Calculated properties

ordered Cs0.5Rb0.5VP2 (F-43m, #216) by optB88-vdW -> calculated electronic band gap 0.00 eV
Na2PtO2 (P-3m1) by GGA-PBEsol -> calculated electronic band gap 0.00 eV
rock-salt titanium(IV) carbide (Fm-3m, #225), uniaxial strain ε = +1% along [110] by TPSS -> volume 10.2 A^3/atom; vs expt.: unstrained TiC (Fm-3m): volume = 10.13 Å³/atom (diffraction)
O5Sr2Y2 (C2/m, #12) by r²SCAN (remark: doubtful) -> hole effective mass (harmonic mean over directions) 1.348 m0